Calculated properties

MgSc4Se8Zn (F-43m)
functional: MACE-MPA-0 (machine-learned potential)
volume: 24.9 Å³/atom

Hf2Ni4Si7Ti2 (I4/mmm)
functional: DFT (PBE)
volume: 13.6 Å³/atom

C5HfTa2W2 (C2/m)
functional: DFT (PBEsol)
volume: 10.9 Å³/atom

Al2C4Ta3Ti3 (P3m1)
functional: PET-OMAD-S (machine-learned potential)
volume: 12.7 Å³/atom

Mn2SnW (Fm-3m)
functional: DFT (PBE)
volume: 14.1 Å³/atom
measured: volume 15.75 Å³/atom (diffraction)

NbO4Sc (Pmc21)
functional: DFT (PBE)
volume: 11.3 Å³/atom

SOD-MgO
functional: SevenNet-l3i5 (machine-learned potential)
volume: 15.0 Å³/atom
measured: MgO (Fm-3m): volume 9.35 Å³/atom (300 K, diffraction)

Ti8BiO7 (Cmmm), +1.2% biaxial strain in the (001) plane
functional: MACE-MPA-0 (machine-learned potential)
volume: 12.9 Å³/atom

MnNi2 (P-3m1)
functional: MEAM (force field)
volume: 11.4 Å³/atom

CoGe2Ni (Pmc21), ε_biax = -2% in the (100) plane
functional: r2SCAN meta-GGA
volume: 12.8 Å³/atom

CdZnGa4O8 (F-43m), at 10 GPa
functional: SevenNet-l3i5 (machine-learned potential)
volume: 10.8 Å³/atom

In3AlAs4 (R3m)
functional: MACE-MPA-0 (machine-learned potential)
volume: 28.0 Å³/atom